First-principles data

MgO [R-3m] by PBEsol → mean atomic volume 9.5 Å³/atom [lab value: MgO (Fm-3m): volume = 9.34 Å³/atom (diffraction)]